Simulation summary

hexagonal Ga2S3 by HSE => calculated energy gap 2.97 eV [experimental value: Ga2S3 (monoclinic, Cc): band gap = 3.05 eV (single crystal, 300 K, thermoreflectance)]
Mo3Se5Te [#8] by HSE06+D3(BJ) => calculated energy gap 1.32 eV
RuB [P-6m2] by optB88-vdW => calculated energy gap 0.00 eV
ScPTe [P4/nmm], on the lattice of ScAsTe by DFT-LDA => calculated energy gap 0.00 eV
SnSrS3 [#63] by HSE => calculated energy gap 1.15 eV
Ba4PBiS [#107] by GGA-PBEsol => calculated energy gap 0.49 eV
Pd4LiSr2Sb3 [#115] by AM05 => calculated energy gap 0.00 eV
TaYCdSrO6 [#216], with the lattice vectors of SrMgYTaO6 by GGA-PBEsol => calculated energy gap 1.39 eV
NbRbCs2OF5 [#107] by PBEsol+DMFT => calculated energy gap 0.77 eV
Zn5MgS6 [#21] by M05 => calculated energy gap 4.46 eV
BiSnGa [#107], (100)-plane biaxial strain: +0.5% by r²SCAN => calculated energy gap 0.00 eV
In3Ga3AsP5 [Pm] by r²SCAN => calculated energy gap 1.35 eV
MnHg3Se4 [P-43m] by HSE (remark: doubtful) => calculated energy gap 0.26 eV
AlKSe2 [#140], (001)-plane biaxial strain: +2.4% by PBEsol+D3(BJ) => calculated energy gap 3.05 eV
C14H4S12 [#2] by DD-r2SCANH => calculated energy gap 2.96 eV
IrBa3O6 [#12], (010)-plane biaxial strain: -1.2% by vdW-DF-cx => calculated energy gap 0.00 eV
WY6O12 [#148], pressure: 4 GPa by HSE => calculated energy gap 4.44 eV
L10 VPt by GGA-PBEsol => calculated energy gap 0.00 eV
Y2Ni4AlGe3 [P-4m2], +3% uniaxial strain along [100] by optPBE-vdW => calculated energy gap 0.00 eV
Ca2LiNaBr6 [#146], with the lattice vectors of NaLiCa2Cl6 by vdW-DF2 => calculated energy gap 4.88 eV
In6Al2P2Sb5As [#8] by M06-SX => calculated energy gap 0.71 eV
Ni3Ta2 [#129], (001)-plane biaxial strain: -0.5% by OFR2 => calculated energy gap 0.00 eV
zinc-blende MnTe by HSE (remark: doubtful) => calculated energy gap 1.23 eV [experimental value: MnTe (zincblende, F-43m): band gap = 3.2 eV (film, metastable, MBE-grown)]
Cs2PbZn2S4 [C2/m], +0.8% biaxial strain in the (001) plane by SCAN => calculated energy gap 1.78 eV
Co6NbTa [#25] by HSE => calculated energy gap 0.00 eV
Ru5Rh3 [Im-3m] by GGA-PBEsol => calculated energy gap 0.00 eV
Zn5STe4 [I-4] by rSCAN => calculated energy gap 1.87 eV
Zr3TaNb8 [R3m], -0.5% biaxial strain in the (10-10) plane by GGA-PBEsol => calculated energy gap 0.00 eV
Ta4Te7S [#6] by rev-vdW-DF2 => calculated energy gap 0.00 eV
C16F8I2 [P21/c], at 6 GPa by r2SCAN+D3(BJ)-ATM => calculated energy gap 2.05 eV
In2Au4Sr [#139] by N12 => calculated energy gap 0.00 eV
InAl3Sb3As [P3m1], -1% biaxial strain in the (11-20) plane by HSE => calculated energy gap 0.34 eV